* orthorhombic In<sub>2</sub>La<sub>2</sub>BaS<sub>7</sub> (space group Pbam, orthorhombic), at the r2SCAN geometry: G0W0@HSE06 calculated least direct gap 2.61 eV
* ferroelectric LiTaO3 (space group R3c): DFT-PBEsol formation energy -2.77 eV/atom [measured: formation enthalpy -1416 kJ/mol, or -2.935 eV/atom (rhombohedral, powder, 298 K, oxide melt solution calorimetry with thermochemical cycle)]
* defect chalcopyrite zinc indium telluride: r2SCAN+D4 lattice constant a 6.175 Å, lattice constant c 12.382 Å [measured: a = 6.122, c = 12.24 Å (defect chalcopyrite, 298 K)]
* stannite-type CZTSe: vdW-DF2 lattice constant a 5.956 Å, lattice constant c 11.913 Å [measured: a = 5.681, c = 11.34 Å (stannite, 300 K)]
* half-Heusler MnPtSn (space group F-43m): DFT-PBEsol formation energy -0.23 eV/atom
* zinc-blende CdTe (space group F-43m): OFR2 elastic constant C33 52.4 GPa, elastic constant C44 19.3 GPa, elastic constant C66 19.3 GPa [measured: C44 19.9 GPa (cubic, single crystal)]
* spinel V<sub>2</sub>FeO<sub>4</sub>: r2SCANh calculated least direct gap 1.32 eV
* orthorhombic Sr<sub>4</sub>V<sub>2</sub>O<sub>21</sub>Se<sub>6</sub> (space group Fdd2, orthorhombic): r2SCAN+rVV10 cohesive energy 4.81 eV per atom
* palmierite-type strontium phosphate: rVV10 elastic constant C33 197 GPa, elastic constant C44 44.5 GPa, elastic constant C66 43.9 GPa
* Sc5Si3 (space group P63/mcm): rVV10 volume 19.7 Å³/atom
* hexagonal tungsten carbide (space group P-6m2, hexagonal): PBE0 formation energy -0.18 eV/atom [measured: formation enthalpy -38.09 kJ/mol (298 K)]
* beta-FeB (space group Pnma): BLYP volume 8.3 Å³/atom [measured: volume 8.23 Å³/atom (300 K, diffraction)]